platinum disulfide (PtS$_2$) [Fd$\bar{3}$m] was studied in HSE12, where its theoretical E$_{gap}$ equals 2.38 eV. In the lab, PtS2 (P-3m1) shows a band gap of 0.7 eV (powder, quoted from Hulliger).

Zn4O3S [I-42m] (at 12 GPa) was studied in BEEF-vdW, where its theoretical E$_{gap}$ equals 1.12 eV.

Within DFT (LDA), ordered GeS$_{1.5}$Te$_{0.5}$ [P3m1] (at the lattice parameters of Hf$_2$S$_3$Te) is found to have a theoretical E$_{gap}$ of 0.00 eV.

Within DFT-HSE06, Li$_2$YInSeS$_3$ [Pm] is found to have a theoretical E$_{gap}$ of 1.84 eV.

GeS2 [I-42d] (+2.4% biaxial strain in the (110) plane, other dimensions held) was studied in DFT-PBEsol, where its theoretical E$_{gap}$ equals 2.47 eV. In experiments on unstrained GeS2 (phase not stated), the band gap is 3.4 eV.

sodium oxide (Na$_2$O) [P$\bar{3}$m1] was studied in rev-vdW-DF2, where its theoretical E$_{gap}$ equals 0.48 eV.

BaCdPH [P63mc] (on the lattice of BaCaPH) was studied in DFT-HSE06, where its theoretical E$_{gap}$ equals 1.16 eV.

Within DFT-PBEsol, LuScN2 [Cmmm] is found to have a theoretical E$_{gap}$ of 0.00 eV.

Within HISS+SOC, CaB$_2$Te$_4$ [Cccm] is found to have a theoretical E$_{gap}$ of 0.91 eV.

InAl$_2$N$_3$ [P$\bar{3}$m1] (at p = 1.5 GPa) was studied in DFT-PBEsol, where its theoretical E$_{gap}$ equals 2.52 eV.

TaV2N3 [P63mc] was studied in DFT-HSE06, where its theoretical E$_{gap}$ equals 0.00 eV.

ordered MgS$_{0.6}$Se$_{0.4}$ [Cm] was studied in DFT-HSE06, where its theoretical E$_{gap}$ equals 3.86 eV.

Within HSE12s, Ba3SrZn2P2Sb2 [Pm] is found to have a theoretical E$_{gap}$ of 1.01 eV.

ZrNb$_2$TaS$_8$ [P3m1] was studied in HSE06+D3(BJ), where its theoretical E$_{gap}$ equals 0.00 eV.

Within PBEsol+DMFT, Rh$_2$NiAl$_3$ [P4/mmm] is found to have a theoretical E$_{gap}$ of 0.00 eV.

CaZnTa$_2$N$_2$O$_4$ [I$\bar{4}$2m] was studied in r2SCAN+D3(BJ), where its theoretical E$_{gap}$ equals 1.39 eV.

cubic strontium titanate was studied in DFT (LDA), where its theoretical E$_{gap}$ equals 1.77 eV. Experimentally, it has a band gap of 3.2 eV (cubic perovskite).

Within AM05, IrRu$_3$ [Pm$\bar{3}$m] is found to have a theoretical E$_{gap}$ of 0.00 eV.

Be2ZnCdSe4 [Pm] was studied in r2SCAN+D3(BJ)-ATM, where its theoretical E$_{gap}$ equals 2.35 eV.

Within DD-r2SCANH, ilmenite-type zinc metagermanate is found to have a theoretical E$_{gap}$ of 5.65 eV.

KAgTiF$_6$ [P312] (at the lattice parameters of KAgZrF$_6$) was studied in rSCAN, where its theoretical E$_{gap}$ equals 3.03 eV.

Within GW (G0W0@HSE06), KCuF$_2$ [R$\bar{3}$m] is found to have a theoretical E$_{gap}$ of 5.79 eV.

Within DFT-HSE06, AgSnGaF$_6$ [P312] is found to have a theoretical E$_{gap}$ of 4.19 eV.

β-TaNO [P21/c] (+1% biaxial strain in the (001) plane) was studied in DD-r2SCANH, where its theoretical E$_{gap}$ equals 3.20 eV. As measured, unstrained TaNO (P21/c) has a band gap of 2.5 eV (approximate value).